Simulation summary

Rb$_{2}$NaAs (rubidium sodium arsenide) [Cmcm] by r2SCAN → mean atomic volume 35.9 Å³ per atom
BaCo$_{6}$As$_{4}$ (barium cobalt arsenide) [I4/mmm] by PBEsol → enthalpy of formation -0.40 eV atom⁻¹
Mo-Co-Ni compound MoCo$_{2}$Ni [I$\bar{4}$m2], (100) surface plane, film 7.1 angstroms in thickness by PBEsol → electronic density of states near the Fermi level (within about 0.2 eV) 1.247 states/eV per atom, spin polarization ratio near the Fermi energy -30.19 %, maximum spin magnetic moment on a single atom 1.461 μB
Cd$_{4}$Hg$_{4}$S$_{5}$Te$_{3}$ [Pm], Zn replacing Cd (ZnCd) (site 1 of 4), 1 of 8 replaced by r2SCAN → lattice parameter along the a axis 7.481 angstrom, lattice constant b 4.326 angstrom, length of lattice vector c 14.43 angstrom, average of the 4 shortest interatomic distances from the doping site 2.519 angstrom, relative change in volume per atom -1.386 %
ZnV2O4 [I41/amd] by LDA → electronic density of states near the Fermi level (within about 0.4 eV) 0.646 states/eV per atom, maximum spin magnetic moment on a single atom 1.419 μB; vs expt.: ordered moment = 0.65 μB (for V, 1.8 K, neutron powder diffraction)
TiMo$_{2}$S$_{6}$ (titanium molybdenum sulfide) [Cm] by rVV10 → enthalpy of formation -1.04 eV atom⁻¹
ZrTi$_{2}$Te$_{6}$ (zirconium titanium telluride) [P$\bar{3}$1m], isolated sheet, 1L nanosheet by LDA (remark: doubtful) → workfunction 5.10 eV
Cd$_{2}$GePbAs$_{4}$ [Fmm2] by PET-MAD-S 1.6 (machine-learned potential) → mean atomic volume 27.5 Å³ per atom